Calculations on Ca2PF [R-3m] with r2SCAN meta-GGA yield a V/N of 21 A^3/atom.
With r2SCAN+rVV10, we obtain for CsPSe3 [C2/c] a V/N of 33 A^3/atom.
Calculations on Y3Li4Ge4 [Immm] with r2SCAN meta-GGA yield a V/N of 19 A^3/atom.
With rev-vdW-DF2, we obtain for Pb3TlSe3F [P3m1] a V/N of 28 A^3/atom.
Calculations on B2 RhAl [Pm-3m] with r2SCAN meta-GGA yield a V/N of 13 A^3/atom.
Calculations on NaZn2Bi2 [I4/mmm] with r2SCAN+rVV10 yield a V/N of 26 A^3/atom.
With r2SCAN meta-GGA, we obtain for LaBN [Cmcm] a V/N of 14 A^3/atom.
Calculations on CsK2 [P6/mmm] with r2SCAN meta-GGA yield a V/N of 91 A^3/atom. Experiment gives CsK2 (P63/mmc) a volume of 87.50 Å³/atom (diffraction).
With r2SCAN meta-GGA, we obtain for HgMgLa [P-62m] a V/N of 27 A^3/atom.
Calculations on TiLi2TeO6 [R3] with r2SCAN meta-GGA yield a V/N of 10 A^3/atom.
With r2SCANh, we obtain for K2CdTe2O6 [R-3m] a V/N of 18 A^3/atom.
With r2SCAN+rVV10, we obtain for Si2H2S [Cmcm] a V/N of 18 A^3/atom.
Calculations on AuAgS [C2/m] with r2SCAN meta-GGA yield a V/N of 21 A^3/atom.
With DFT (PBEsol), we obtain for CuSb [P63/mmc] a V/N of 19 A^3/atom.
Calculations on Hf2TlN3 [R-3m] with r2SCAN+rVV10 yield a V/N of 15 A^3/atom.
Calculations on ScRh3H5 [P-42m] with r2SCAN meta-GGA yield a V/N of 9 A^3/atom.
With r2SCAN meta-GGA, we obtain for Sr3MgNb2O9 [P-3m1] a V/N of 13 A^3/atom.
Calculations on orthorhombic SnMgN2 with r2SCAN+rVV10 yield a V/N of 14 A^3/atom.
With r2SCAN+rVV10, we obtain for Sr4IrPt3 [P63/mmc] a V/N of 27 A^3/atom.
With r2SCAN meta-GGA, we obtain for Dy2OS2 [Pnma] a V/N of 20 A^3/atom. Experiment gives Dy2OS2 (Pnma) a volume of 19.77 Å³/atom (diffraction).
Calculations on AgLaH3 [Pm-3m] with r2SCAN meta-GGA yield a V/N of 12 A^3/atom.
With r2SCAN+rVV10, we obtain for defect chalcopyrite Al2HgTe4 a V/N of 32 A^3/atom.
With r2SCAN meta-GGA, we obtain for GaSi3P [Pmn21] a V/N of 20 A^3/atom.
Calculations on La2SiI [R-3m] with r2SCAN meta-GGA yield a V/N of 33 A^3/atom.